First-principles data

- ordered GaSe<sub>0.5</sub>S<sub>0.5</sub> (space group P-6m2), uniaxially strained by -2.4% along [11-20], zero transverse strain: PBE+D3(BJ) average nearest-neighbor distance 2.403 Å, distance from gallium to the closest atom in its first coordination shell 2.363 Å, first-shell Ga bond distance (max.) 2.453 Å
- ScBiSb2Se2Te4, sheet, +1.5% uniaxial strain along a shortest lattice vector: PBE a 4.252 Å, lattice constant b 7.376 Å, average nearest-neighbor distance 2.855 Å, height difference Δz between the highest and lowest atoms 7.101 Å, distance from selenium to the closest atom in its first coordination shell 2.706 Å, first-shell Se bond distance (max.) 3.366 Å
- NaRuO2 (space group R-3m), -1.5% uniaxial strain along [0001]: PET-OMat-S+D3(BJ) (machine-learned potential) ΔE vs. the undeformed cell 0.967 meV/atom, uniaxial stress σ (positive in tension) -1.922 GPa
- vanadium oxymonochloride (VOCl) (space group Pmmn), (001) in-plane biaxial strain of -1.6%: LDA magnetic moment per atom 0.7 Bohr magnetons per atom
- Ga<sub>6</sub>NP<sub>5</sub> (space group C222): mBJ hole effective mass (harmonic mean over directions) 0.327 m_e
- gallium aluminum oxide GaAlO<sub>3</sub> (space group R-3): PBEsol mean atomic volume 9 A^3/atom
- Pb<sub>2</sub>CGe (space group P6<sub>3</sub>mc): PBE mean atomic volume 26 A^3/atom
- Pt3NiGeSi3 (space group Pm), -2% uniaxial strain along [100]: PBE D(E) averaged from about 0.2 eV below to about 0.2 eV above E<sub>F</sub> 0.287 states/eV per atom
- ordered W<sub>0.5</sub>Mo<sub>0.5</sub>Te<sub>2</sub> (space group P-6m2): PW91 calculated direct gap E<sub>g</sub>,dir 0.925 eV
- W<sub>2</sub>MoS<sub>5</sub>Se, atomically thin sheet: HSE06@PBE (remark: doubtful) E<sub>vac</sub> − E<sub>VBM</sub> 5.7 eV
- lanthanum copper oxysulfide (LaCuOS) (space group P4/nmm), +2% biaxial strain parallel to (001), zero out-of-plane strain: HSE06 calculated band gap 2.9 eV [experiment: unstrained LaCuOS (ZrCuSiAs type, P4/nmm): band gap 3.1 eV]
- ordered PbSe<sub>0.5</sub>Te<sub>0.5</sub> (space group R-3m): AM05 calculated band gap 0.6 eV [experiment: PbSe0.5Te0.5 (alloy, Fm-3m): band gap 0.3 eV (300 K, optical gap)]
- Ti<sub>5</sub>Te<sub>2</sub>Se<sub>2</sub> (space group C2/m): PBEsol a 13.78 Å, lattice constant b 3.539 Å, length of lattice vector c 9.548 Å, mass per unit volume 6.366 g/cc, average nearest-neighbor distance 2.616 Å, lattice angle β of the conventional cell 133.0 °
- ordered PtGe<sub>0.5</sub>Si<sub>0.5</sub> (space group Pmc2<sub>1</sub>), (001) in-plane biaxial strain of -3%: MACE-MPA-0 (machine-learned potential) ΔE vs. the undeformed cell 20.37 meV/atom, avg. in-plane stress (+ = tension) -6.822 GPa
- intermetallic CoPd (space group P6<sub>3</sub>/mmc): LDA magnetic moment per atom 1.1 Bohr magnetons per atom [experiment: CoPd (Fm-3m): saturation moment per atom 1.16 μB (extrapolated to 0 K and infinite field, magnetic induction)]
- niobium tin oxide Nb<sub>2</sub>SnO<sub>6</sub> (space group P-3m1), pressure: 4 GPa: PBE0@PBE calculated band gap 2.7 eV [experiment: Nb2SnO6 (C2/c) at ambient pressure: band gap 2.4 eV]
- ordered Sn<sub>0.75</sub>Si<sub>0.25</sub>O<sub>2</sub> (space group Immm): rigid-ion Morse (force field) Hill-averaged shear modulus G<sub>H</sub> 114.5 GPa, E<sub>Hill</sub> 294.0 GPa
- Ru2PtNi (space group P3m1): PBEsol calculated band gap 0.0 eV
- cobalt nickel silicide CoNi<sub>3</sub>Si<sub>4</sub> (space group Pm), (100) in-plane biaxial strain of +2%: PBEsol calculated band gap 0.0 eV
- hexagonal titanium diboride: PBEsol D(E) averaged from about 0.2 eV below to about 0.2 eV above E<sub>F</sub> 0.129 states/eV per atom
- tin tungsten oxide Sn<sub>3</sub>WO<sub>8</sub> (space group P2): PBE E<sub>form</sub> -1.7 eV/atom
- Zn3HgSSe2Te (space group Pm): PET-OMAD-S (machine-learned potential) E<sub>form</sub> -0.5 eV/atom
- SrPbTiSnO<sub>6</sub> (space group Pmmm), pressure: 2.5 GPa: r2SCAN calculated band gap 3.1 eV
- strontium aluminum zirconium oxide SrAl<sub>2</sub>ZrO<sub>6</sub> (space group I-42m): PBEsol hole effective mass (harmonic mean over directions) 0.981 m_e
- strontium hafnium titanium oxide Sr<sub>2</sub>HfTiO<sub>6</sub> (space group Amm2), ε_[010] = -3%, uniaxial: PBE mean atomic volume 13 A^3/atom
- ordered Mg<sub>0.75</sub>Zn<sub>0.25</sub>O (space group C2/m): mBJ calculated direct gap E<sub>g</sub>,dir 5.540 eV
- B<sub>2</sub>NAs (space group P-6m2): SCAN (remark: doubtful: it includes the strain energy of another functional's geometry) E<sub>form</sub> 0.6 eV/atom
- Sn3PtS7Se (space group R3m), +0.5% uniaxial strain along [0001]: PBE hole effective mass (harmonic mean over directions) 0.864 m_e
- barium lead zirconium oxide BaPbZr<sub>2</sub>O<sub>6</sub> (space group I-42m): HSEsol calculated direct gap E<sub>g</sub>,dir 4.547 eV
- cubic perovskite CsHgF3 (space group Pm-3m), +2.4% biaxial strain in the (001) plane: PBE ΔE vs. the undeformed cell 6.007 meV/atom, avg. in-plane stress (+ = tension) 1.805 GPa
- Ni<sub>2</sub>Zn<sub>2</sub>SbAs (space group P4mm), ε_[001] = -1.5%, uniaxial: PET-OMat-S (machine-learned potential) (remark: without LO-TO splitting) highest Γ-point phonon frequency 229 1/cm
- tantalum tungsten boride TaWB<sub>2</sub> (space group R-3m): MACE-MPA-0 (machine-learned potential) E<sub>form</sub> -0.4 eV/atom